First-principles data

Cs2NaCmF6 (Fm-3m, No. 225)
functional: DFT (r2SCAN)
volume per atom: 19 Å^3/atom

Y3Ni6Si2 (Im-3m, No. 229)
functional: DFT (r2SCAN)
volume per atom: 15 Å^3/atom

RbPb2LaCl8 (Pmmm, No. 47)
functional: r2SCAN+rVV10
volume per atom: 29 Å^3/atom

Sr5AuP (P2_1/m, No. 11)
functional: DFT (r2SCAN)
volume per atom: 42 Å^3/atom

Tl2Rh2NpS6 (C2/m, No. 12)
functional: DFT (r2SCAN)
volume per atom: 23 Å^3/atom

Ni6Zn2Ge (P-62m)
functional: DFT (r2SCAN)
volume per atom: 11 Å^3/atom

BaCaVO(PO4)2 (P21/c)
functional: r2SCAN+U
volume per atom: 13 Å^3/atom
lab value: volume = 13.03 Å³/atom (diffraction)

Pt5Ge2 (P4/mmm)
functional: DFT (r2SCAN)
volume per atom: 16 Å^3/atom